First-principles data

Q: What does HSE06 give for the AlZnNO (100) surface (space group Pca21) (11.0 Å slab)?
A: The VBM depth below vacuum is 6.19 eV.

Task: estimate the r2SCAN+D3(BJ) result for the TaHfCN (11-20) surface (space group P3m1) (9.3 Å slab).
Answer: DOS within ~0.2 eV of E_F 0.420 states/eV per atom

Q: What does AM05 give for a S-on-Cl substitution (S_Cl) in AuAgCs2Cl2Br4 (space group I4/mmm) (1-in-8 replacement)?
A: The total magnetic moment per cell is 1 Bohr magnetons and the maximum local spin moment is 0.848 Bohr magnetons.

Task: estimate the HSE06 result for the (10-10) surface plane of EuHgPb intermetallic (space group P63mc) (8.6 Å slab) (remark: doubtful: it includes the strain energy of another functional's geometry).
Answer: E_surf 0.78 J/m^2

Q: What does LAK give for a neutral Cu-site vacancy (V_Cu) in TiNi4Cu intermetallic (space group F-43m) (supercell of 24 atoms)?
A: The DOS within ~0.4 eV of E_F is 0.732 states/eV per atom.

Task: estimate the PBEsol result for Ga4N2PSb (space group Pmm2).
Answer: DOS within ~0.4 eV of E_F 0.224 states/eV per atom

Q: What does HSE06 give for CsO4Br (space group I41/amd)?
A: The a is 5.830 Å and the lattice parameter c is 15.01 Å.
In the lab, CsO4Br (I41/amd) shows a = 5.751, c = 14.821 Å (diffraction).

Task: estimate the MS-B86bl result for Rb2Sb2SSe3 (space group P1).
Answer: computed widest gap in the density of states around E_F 1.782 eV and computed highest occupied to lowest unoccupied eigenvalue gap 1.782 eV

Task: estimate the PBEsol result for the ordered LaIn0.5Ga0.5 (110) surface (space group P4/mmm) (5.4 Å slab).
Answer: E_surf 0.88 J/m^2

Task: estimate the PBEsol result for nickel indium carbide (Ni6In2C) (space group Fm-3m) (remark: without LO-TO splitting).
Answer: highest-frequency Γ mode without LO–TO splitting 633 1/cm

Q: What does rVV10 give for a two-dimensional crystal of titanium platinum selenide (TiPtSe4) (space group C2/m) (3L)?
A: The energy of cleavage is 0.48 J/m^2.

Task: estimate the WC result for Cd4MgS3Te2 (space group I-4m2) (remark: doubtful).
Answer: harmonic mean of the directional hole effective masses 0.277 m₀

Q: What does LDA give for an In-on-Sn substitution (In_Sn) in nickel tin antimonide (NiSnSb) (space group R-3m) (In doping level: 12.5%)?
A: The DOS within ~0.4 eV of E_F is 0.509 states/eV per atom.

Task: estimate the HISS+SOC result for the (100) surface plane of barium magnesium arsenide (BaMg2As2) (space group I4/mmm) (12.9 Å slab).
Answer: VBM depth below vacuum 4.25 eV

Q: What does PET-OMat-S (machine-learned potential) give for TiCoNiZn intermetallic (space group I-4m2)?
A: The lowest zone-center optical phonon frequency (negative if imaginary) is 177.0 1/cm.

Q: What does SevenNet-0 (machine-learned potential) give for lead titanium oxide (Pb3TiO5) (space group P21)?
A: The G_VRH is 16.15 GPa, the VRH-averaged elastic modulus E is 36.22 GPa and the ν_VRH is 0.121.

Task: estimate the PET-MAD-S 1.6 (machine-learned potential) result for a neutral Te-site vacancy (V_Te) (site 3 of 3) in Zn4Cd2S3Te3 (space group P3m1) (relative to the pure elements, supercell of 48 atoms).
Answer: formation energy 3.58 eV

Task: estimate the r2SCAN result for lead cadmium zinc selenide (PbCd2ZnSe4) (space group Cm).
Answer: average electron effective mass 0.21 m₀

Task: estimate the r2SCAN result for the (001) surface of SrZrO3 (space group C2/c) (11.1 Å film).
Answer: VBM depth below vacuum 5.40 eV

Q: What does r2SCAN give for silver zinc indium selenide (AgZnInSe3) (space group Cm)?
A: The volume per atom is 26.2 Å³/atom.

Q: What does PBEsol give for a Gd-on-Bi substitution (Gd_Bi) in dreyerite (bismuth vanadate) (1-in-6 replacement)?
A: The energy of substitution is -6.25 eV.

Task: estimate the PBEsol result for YSc3Ni4 intermetallic (space group R-3m).
Answer: bulk modulus 99 GPa

Task: estimate the PBEsol result for the (11-20) surface of CoNi (space group P-6m2) (6.1 Å film).
Answer: mean distance to the closest neighbouring atom 2.367 Å, extent of the slab's atomic coordinates along the surface normal 4.742 Å and minimum atomic pair distance r_min 2.340 Å

Task: estimate the MACE-MPA-0 (machine-learned potential) result for ZrW2Cr3N6 (space group P312).
Answer: E_f -0.50 eV atom⁻¹

Task: estimate the HSE06 result for a (100) slab of YIn6 intermetallic (about 10 Å thick, with zinc in place of the outermost indium).
Answer: E_vac − E_F 3.84 eV

Q: What does PBEsol give for a neutral Cu interstitial in RbMg4Sb3 (space group P4/mmm) (32-atom cell, from the pure elements)?
A: The formation energy is 1.20 eV.

Task: estimate the HSE06 result for Cd5SSe2Te2 (space group Cm).
Answer: computed widest gap in the density of states around E_F 1.324 eV and computed highest occupied to lowest unoccupied eigenvalue gap 1.324 eV

Q: What does PBEsol give for a (010) slab of silver aluminum fluoride (Ag2AlF5) (≈14-Å-thick layer, indices in the ordered crystal's lattice basis)?
A: The VBM depth below vacuum is 6.82 eV.

Q: What does r2SCAN give for a Ni-on-Rh substitution (Ni_Rh) in La7Rh3 intermetallic (space group P63mc) (1-in-12 replacement) (remark: doubtful)?
A: The total magnetic moment per cell is 3.095 Bohr magnetons.

Q: What does r2SCAN give for Ti2Mo (space group I4/mmm)?
A: The volume per atom is 16.4 Å³/atom.

Task: estimate the MS-B86bl result for Au2Cu8Ge (space group C2/m) (remark: doubtful: it includes the strain energy of another functional's geometry).
Answer: E_f 0.01 eV atom⁻¹

Q: What does PBEsol give for the neutral O interstitial (O_i) in Ti4CSb2P (space group P-3m1) (relative to the pure elements, supercell of 32 atoms)?
A: The formation energy is -1.16 eV.